| Formula | Symmetry | System | lab value | Method | Theoretical band gap [eV] |
|---|---|---|---|---|---|
| NiInSn | F-43m | - | - | RPBE | 0.0 |
| Al₃Ga₅Se₈ | P3m1, #156 | - | - | HSE06@PBE | 1.6 |
| ReCl6 | R-3 | at 4 GPa | - | r²SCAN+rVV10 | 0.0 |
| sphalerite-type cadmium selenide | - | +1% [110] uniaxial strain, lateral dimensions fixed | unstrained CdSe (sphalerite, F-43m): band gap 1.7 eV (300 K, direct) | DFT-LDA | 0.3 |
| potassium arsenide (K₃As) | Fm3̄m, #225 | biaxially strained by +2% in the (110) plane | - | DFT (PBEsol) | 0.5 |
| Ba₂LaO₆Ta | R3̄, #148 | - | - | GW (G0W0@PBE) | 5.1 |
| CdI2-type magnesium iodide | - | biaxially strained by +2% in the (0001) plane | - | GW (G0W0@PBE) | 5.0 |
| Cu₃Sb₂Sn₂ | Cm, #8 | - | - | LAK | 0.0 |
| CdO₄Zn₃ | Pm, #6 | biaxially strained by +3% in the (001) plane | CdO4Zn3 (alloy, P63mc): band gap 2.46 eV (film, near-band-edge luminescence) | hybrid DFT (HSE06) | 1.8 |
| CHfNV | R3m, #160 | biaxially strained by -1.5% in the (0001) plane | - | WC | 0.0 |
| C₄GeSi₃ | P3m1, #156 | - | - | GW (G0W0@PBE) | 2.7 |
| silica (SiO₂) | C2/c, #15 | biaxially strained by +0.8% in the (010) plane | unstrained SiO2 (amorphous): band gap 8.8 eV (photoconductivity threshold taken as the gap) | mBJ | 8.5 |